DFT results

B1 TiC / PET-MAD (a learned potential that was trained on r2SCAN), at its own relaxed structure and not DFT's / V/N: 10.2 Å³ per atom [expt.: volume 10.13 Å³/atom (diffraction)]
spinel Yb₂CdS₄ / revPBE / lattice parameter along the a axis: 11.313 Å [expt.: a = 11.068 Å (spinel)]